PET-OMAD-S (machine-learned potential) predicts that PbPt2S2Te (space group P-4m2) (+1.6% biaxial strain in the (100) plane) has a V/N of 24 A^3/atom.

PET-MAD-S 1.6 (machine-learned potential) gives orthorhombic intermetallic BaZn2 (space group Imma) (-2% biaxial strain in the (001) plane) a V/N of 28 A^3/atom.

DFT-PBEsol predicts that rhombohedral GdScTe2 (gadolinium scandium telluride) (space group R-3m) (+1.6% uniaxial strain along [1-100]) has a V/N of 27 A^3/atom.

DFT-r2SCAN predicts that marcasite-type RuP2 (space group Pnnm) (at 8 GPa) has a V/N of 14 A^3/atom. Experiment gives RuP2 (Pnnm) at ambient pressure a volume of 14.42 Å³/atom (diffraction).

DFT-r2SCAN gives tetragonal YInF6 (yttrium indium fluoride) (space group P4/mmm) a V/N of 19 A^3/atom.

PET-OMat-S (machine-learned potential) gives orthorhombic ZrTi3Si8 (zirconium titanium silicide) (space group C222) (-1% uniaxial strain along [100]) a V/N of 15 A^3/atom.

PET-MAD-S 1.6 (machine-learned potential) predicts that vacancy-ordered double perovskite Cs2SnCl6 (space group Fm-3m) (+0.75% biaxial strain in the (001) plane) has a V/N of 32 A^3/atom. Experiment gives unstrained Cs2SnCl6 (Fm-3m) a volume of 30.97 Å³/atom (diffraction).

DFT-PBE gives monoclinic SnGeSi2O8 (space group Pm) a V/N of 9 A^3/atom.

DFT-PBEsol gives rhombohedral ScInN2 (scandium indium nitride) (space group R-3m) a V/N of 12 A^3/atom.

PET-OMAD-S+D3(BJ) (machine-learned potential) gives Ca3PCl3 (space group Pm-3m) a V/N of 24 A^3/atom. Experiment gives it a volume of 26.22 Å³/atom (diffraction).

GFN1-xTB (tight binding) gives trigonal Ni6Co2Si3Ge (space group P3m1) (at 15 GPa) a V/N of 10 A^3/atom.

DFT-PBE gives hexagonal Ag2GaAlO4 (silver gallium aluminum oxide) (space group P-6m2) a V/N of 12 A^3/atom.

DFT (LDA) gives monoclinic CdHgBr4 (cadmium mercury bromide) (space group C2/m) a V/N of 27 A^3/atom.

DFT-PBE gives rhombohedral MgAl2ZrO6 (magnesium aluminum zirconium oxide) (space group R32) a V/N of 10 A^3/atom.

DFT-PBEsol gives orthorhombic Pd2SnSi (palladium tin silicide) (space group Pmn21) a V/N of 17 A^3/atom.

MACE-MPA-0 (machine-learned potential) gives hexagonal WP2 (tungsten phosphide) (space group P63/mmc) a V/N of 16 A^3/atom. When WP2 (Cmc21) is measured, the volume is 14.64 Å³/atom (diffraction).

SevenNet-l3i5 (machine-learned potential) predicts that rhombohedral Li2MnV3O8 (lithium manganese vanadium oxide) (space group R3m) (at 8 GPa) has a V/N of 10 A^3/atom.

DFT-PBE predicts that gray tin (Sn) (at 0.5 GPa) has a V/N of 36 A^3/atom. In experiments on Sn (Fd-3m) at ambient pressure, the volume is 34.19 Å³/atom (diffraction).

SevenNet-0 (machine-learned potential) predicts that rhombohedral LaYSc2O6 (lanthanum yttrium scandium oxide) (space group R32) (at 2 GPa) has a V/N of 13 A^3/atom.

MACE-MPA-0 (machine-learned potential) predicts that tetragonal Mg4SeTe3 (space group P-4m2) (+1.5% biaxial strain in the (100) plane) has a V/N of 33 A^3/atom.

PET-OMat-S (machine-learned potential) predicts that BaMg2P2 (space group P-3m1) has a V/N of 25 A^3/atom.

DFT-PBEsol gives tetragonal Na6AsPSe8 (space group P-4) (-1.5% biaxial strain in the (001) plane) a V/N of 24 A^3/atom.

DFT-PBE predicts that orthorhombic intermetallic NiAuSn8 (space group C222) (+2% biaxial strain in the (001) plane) has a V/N of 26 A^3/atom.

MACE-MPA-0 (machine-learned potential) predicts that LaSc6AlN8 (space group Pmm2) has a V/N of 12 A^3/atom.